BaMn₂N₃ (Cmcm) by r2SCAN → unit-cell edge length a 7.693 Å, b-axis length 9.957 Å, unit-cell parameter c 4.715 Å, ρ_calc 5.319 g cm⁻³, average distance from each atom to its closest neighbor 1.997 Å
ordered Ge₁.₅Si₁.₅N₄ (P6̄) by r2SCAN → unit-cell edge length a 7.823 Å, unit-cell parameter c 2.991 Å, ρ_calc 4.338 g cm⁻³, average distance from each atom to its closest neighbor 1.761 Å
HfTiPt3Ni3 (Fmmm), at 6 GPa by r2SCAN → unit-cell edge length a 7.510 Å, b-axis length 7.648 Å, unit-cell parameter c 15.08 Å, ρ_calc 15.14 g cm⁻³, average distance from each atom to its closest neighbor 2.613 Å, min. Ni–1NN distance 2.598 Å
AgInTe₂ (Pna2₁) by r2SCAN → unit-cell edge length a 7.891 Å, b-axis length 9.182 Å, unit-cell parameter c 7.529 Å, ρ_calc 5.819 g cm⁻³, average distance from each atom to its closest neighbor 2.794 Å; vs expt.: AgInTe2 (chalcopyrite, I-42d): density = 6.12 g/cm³ (X-ray)
InF₃ (R3̄c), (0001)-plane biaxial strain: -3% by r2SCAN (remark: doubtful: the pseudopotential, basis or grid may have caused an error) → unit-cell edge length a 5.089 Å, unit-cell parameter c 15.03 Å, ρ_calc 5.079 g cm⁻³; vs expt.: unstrained InF3 (VF3 type, R-3c): a = 5.419, c = 14.43 Å; unstrained InF3 (hexagonal, R-3c): density = 4.39 g/cm³ (298 K)
FeBiO₄ (I4₁/a), under 6 GPa by r2SCAN → unit-cell edge length a 5.049 Å, unit-cell parameter c 10.96 Å, ρ_calc 7.813 g cm⁻³, average distance from each atom to its closest neighbor 1.832 Å
BN (P6̄m2), +2% uniaxial strain parallel to [11̄00] by r²SCAN+rVV10 → unit-cell edge length a 2.537 Å, unit-cell parameter c 6.453 Å, ρ_calc 2.319 g cm⁻³, average distance from each atom to its closest neighbor 1.450 Å, min. N–1NN distance 1.450 Å, longest N bond length in the first coordination shell 1.467 Å; vs expt.: unstrained BN (zincblende, F-43m): density = 3.45 g/cm³ (298 K); unstrained BN (α-BN, graphite type, P-6m2): a = 2.504, c = 6.674 Å
Cr₃Rh₁₃ (Amm2), under 16 GPa by PBEsol (remark: doubtful) → unit-cell edge length a 7.341 Å, b-axis length 7.362 Å, unit-cell parameter c 7.405 Å, ρ_calc 12.40 g cm⁻³, average distance from each atom to its closest neighbor 2.544 Å, min. Rh–1NN distance 2.511 Å
Zr3W2 (I4/mmm), +1.6% uniaxial strain along [001] by r2SCAN → unit-cell edge length a 3.367 Å, unit-cell parameter c 17.55 Å, ρ_calc 10.70 g cm⁻³, average distance from each atom to its closest neighbor 2.853 Å, min. W–1NN distance 2.828 Å, longest W bond length in the first coordination shell 2.954 Å
Sc4Rh3Cu (P4/mmm) by r2SCAN → unit-cell edge length a 3.203 Å, unit-cell parameter c 13.07 Å, ρ_calc 6.834 g cm⁻³, average distance from each atom to its closest neighbor 2.789 Å
Nb₅Pd₂ (I4/mmm) by r2SCAN → unit-cell edge length a 3.302 Å, unit-cell parameter c 22.02 Å, ρ_calc 9.370 g cm⁻³, average distance from each atom to its closest neighbor 2.777 Å
TaMo3 (Immm), -2% uniaxial strain along [001] by r2SCAN → unit-cell edge length a 3.201 Å, b-axis length 4.550 Å, unit-cell parameter c 8.837 Å, ρ_calc 12.10 g cm⁻³, average distance from each atom to its closest neighbor 2.714 Å, min. Ta–1NN distance 2.757 Å
Sn₃HfSSe₇ (Cm) by r²SCAN+rVV10 → unit-cell edge length a 25.55 Å, b-axis length 3.783 Å, unit-cell parameter c 6.616 Å, ρ_calc 5.988 g cm⁻³, average distance from each atom to its closest neighbor 2.663 Å, conventional unit cell angle β 103.8 °
HfIr₅Al₄ (P4/mmm), +0.75% uniaxial strain parallel to [001] by r2SCAN → unit-cell edge length a 2.968 Å, unit-cell parameter c 16.12 Å, ρ_calc 14.59 g cm⁻³, average distance from each atom to its closest neighbor 2.611 Å, min. Hf–1NN distance 2.852 Å, longest Hf bond length in the first coordination shell 2.968 Å
Ta3Nb2Fe (Cmmm), no spin by r2SCAN → unit-cell edge length a 4.521 Å, b-axis length 13.77 Å, unit-cell parameter c 3.214 Å, ρ_calc 13.02 g cm⁻³, average distance from each atom to its closest neighbor 2.739 Å
orthorhombic antiperovskite Ca₃SiO (Pnma) by HSE06 → unit-cell edge length a 6.654 Å, b-axis length 9.419 Å, unit-cell parameter c 6.674 Å, ρ_calc 2.609 g cm⁻³, average distance from each atom to its closest neighbor 2.513 Å, min. Si–1NN distance 3.103 Å; vs expt.: a = 6.666, b = 9.426, c = 6.676 Å (diffraction, on the paper's own axes)
Hf₄N₃ (R3̄m) by r2SCAN → unit-cell edge length a 3.203 Å, unit-cell parameter c 31.01 Å, ρ_calc 13.66 g cm⁻³, average distance from each atom to its closest neighbor 2.245 Å, min. N–1NN distance 2.221 Å, longest N bond length in the first coordination shell 2.284 Å; vs expt.: a = 3.214, c = 31.16 Å (rhombohedral)
CsVAs₂O₇ (C2), (010)-plane biaxial strain: +4.5% by r2SCAN → unit-cell edge length a 7.932 Å, b-axis length 8.302 Å, unit-cell parameter c 6.586 Å, ρ_calc 3.413 g cm⁻³, average distance from each atom to its closest neighbor 1.854 Å, min. V–1NN distance 2.006 Å
RhSnTe (P2₁/c), (010)-plane biaxial strain: +1.5% by HSE06 → unit-cell edge length a 6.776 Å, b-axis length 6.553 Å, unit-cell parameter c 6.868 Å, ρ_calc 8.560 g cm⁻³, average distance from each atom to its closest neighbor 2.628 Å, min. Te–1NN distance 2.679 Å
InCuO (P2₁/m) by r2SCAN → unit-cell edge length a 6.227 Å, b-axis length 5.665 Å, unit-cell parameter c 6.386 Å, ρ_calc 6.284 g cm⁻³, average distance from each atom to its closest neighbor 2.001 Å, conventional unit cell angle β 114.2 °
CrNi₃ (Pmmm), (001)-plane biaxial strain: +0.5% by PBEsol → unit-cell edge length a 2.457 Å, b-axis length 3.532 Å, unit-cell parameter c 4.853 Å, ρ_calc 8.993 g cm⁻³, average distance from each atom to its closest neighbor 2.415 Å, min. Ni–1NN distance 2.405 Å
PbTi₂SnO₆ (Fm3̄m), under 8 GPa by r2SCAN → unit-cell edge length a 7.760 Å, ρ_calc 7.357 g cm⁻³, average distance from each atom to its closest neighbor 2.101 Å
C₈H₂₆Al₂N₄ (P1̄), under 3 GPa by HSE06+D3 → unit-cell edge length a 5.714 Å, b-axis length 6.457 Å, unit-cell parameter c 8.213 Å, ρ_calc 1.374 g cm⁻³, average distance from each atom to its closest neighbor 1.176 Å, min. H–1NN distance 1.087 Å
Ga4Se3S (P63mc) by HSE06+D3 → unit-cell edge length a 3.708 Å, unit-cell parameter c 32.01 Å, ρ_calc 4.774 g cm⁻³, average distance from each atom to its closest neighbor 2.422 Å, min. Ga–1NN distance 2.364 Å, longest Ga bond length in the first coordination shell 2.449 Å